Simulation summary

## Ag12Al5Sn (P-62m)
MACE-MPA-0 (machine-learned potential) results
remark: without LO-TO splitting
highest optical phonon frequency at Γ: 240 cm⁻¹

## CH3SiNO (Pnma), external pressure of 6 GPa
rVV10 results
remark: without LO-TO splitting
highest optical phonon frequency at Γ: 2311 cm⁻¹

## Cd6Hg2Se5Te3 (P3m1)
PET-OMAD-S (machine-learned potential) results
remark: without LO-TO splitting
highest optical phonon frequency at Γ: 186 cm⁻¹

## CaAuMg3 (I4mm)
MACE-MPA-0 (machine-learned potential) results
remark: without LO-TO splitting
highest optical phonon frequency at Γ: 243 cm⁻¹

## CsMg2Cd2As3 (Pmmm)
SevenNet-l3i5 (machine-learned potential) results
remark: without LO-TO splitting
highest optical phonon frequency at Γ: 229 cm⁻¹

## Ca3CrO6 (R3)
MACE-MPA-0 (machine-learned potential) results
remark: without LO-TO splitting
highest optical phonon frequency at Γ: 643 cm⁻¹

## Ti2VMoC4 (C2/m)
PBEsol results
remark: without LO-TO splitting
highest optical phonon frequency at Γ: 743 cm⁻¹

## Co2WSi2 (I4/mmm)
PBEsol results
remark: without LO-TO splitting
highest optical phonon frequency at Γ: 585 cm⁻¹

## PbZn5Se2Te4 (P3m1)
PET-OMat-S (machine-learned potential) results
remark: without LO-TO splitting
highest optical phonon frequency at Γ: 195 cm⁻¹

## VMnCoGe (P4mm)
MACE-MPA-0 (machine-learned potential) results
remark: without LO-TO splitting
highest optical phonon frequency at Γ: 317 cm⁻¹

## Ag2SiTe3 (Imm2)
PET-MAD-S 1.6 (machine-learned potential) results
remark: without LO-TO splitting
highest optical phonon frequency at Γ: 359 cm⁻¹

## WMoIrRh (Pmmm)
PBEsol results
remark: without LO-TO splitting
highest optical phonon frequency at Γ: 213 cm⁻¹

## Mn2FeGe3 (Cmmm)
PBEsol results
remark: without LO-TO splitting
highest optical phonon frequency at Γ: 320 cm⁻¹

## C4H10N2O4 (P212121), at 2 GPa
rVV10 results
remark: without LO-TO splitting
highest optical phonon frequency at Γ: 3419 cm⁻¹

## alpha-tetrathiafulvalene (C6H4S4), external pressure of 4 GPa
r2SCAN+D3(BJ) results
remark: without LO-TO splitting
highest optical phonon frequency at Γ: 3255 cm⁻¹

## Zr2MnZn (P4/mmm)
HSE06 results
remark: without LO-TO splitting
highest optical phonon frequency at Γ: 265 cm⁻¹

## C10H6Cl2N2S2 (P-1)
r2SCAN+D3(BJ) results
remark: without LO-TO splitting
highest optical phonon frequency at Γ: 3210 cm⁻¹

## RuAgCo2Al4 (I4/mmm)
BEEF-vdW results
remark: without LO-TO splitting
highest optical phonon frequency at Γ: 360 cm⁻¹

## RbKNaP (P6_3mc)
PBEsol results
remark: without LO-TO splitting
highest optical phonon frequency at Γ: 176 cm⁻¹

## HfCo4Ge3 (I4/mmm)
PBEsol results
remark: without LO-TO splitting
highest optical phonon frequency at Γ: 274 cm⁻¹

## CrAu3 (Pm-3m)
r²SCAN results
remark: without LO-TO splitting
highest optical phonon frequency at Γ: 177 cm⁻¹

## Ag3Rh3Ni6Al4 (Cm)
PBEsol results
remark: without LO-TO splitting
highest optical phonon frequency at Γ: 351 cm⁻¹

## Fe2PtNi3 (R-3m)
MACE-MPA-0 (machine-learned potential) results
remark: without LO-TO splitting
highest optical phonon frequency at Γ: 273 cm⁻¹

## Fr3CsBrCl3 (Amm2)
PBEsol results
remark: without LO-TO splitting
highest optical phonon frequency at Γ: 128 cm⁻¹

## IrPd7 (Fm-3m)
PBEsol results
remark: without LO-TO splitting
highest optical phonon frequency at Γ: 240 cm⁻¹

## SrCu3Al2 (P6/mmm)
PBEsol results
remark: without LO-TO splitting
highest optical phonon frequency at Γ: 316 cm⁻¹

## ScPd2Ga7 (I4/mmm)
SevenNet-0 (machine-learned potential) results
remark: without LO-TO splitting
highest optical phonon frequency at Γ: 189 cm⁻¹

## La4NbAs2Te (P2/m)
PBEsol results
remark: without LO-TO splitting
highest optical phonon frequency at Γ: 179 cm⁻¹

## SnSi3O8 (C2)
PBEsol results
remark: without LO-TO splitting
highest optical phonon frequency at Γ: 1161 cm⁻¹

## Lu2O3 (R-3c)
PBEsol results
remark: without LO-TO splitting
highest optical phonon frequency at Γ: 603 cm⁻¹
experiment: Lu2O3 (Ia-3): highest zone-centre phonon = 612 cm⁻¹ (Raman)

## C4H3BrN2 (P21/c), at 3 GPa
PET-MAD-S 1.6+D3(BJ) (machine-learned potential) results
remark: without LO-TO splitting
highest optical phonon frequency at Γ: 3200 cm⁻¹

## KYbSe2 (potassium ytterbium selenide) (P6_3/mmc)
PBEsol results
remark: without LO-TO splitting
highest optical phonon frequency at Γ: 198 cm⁻¹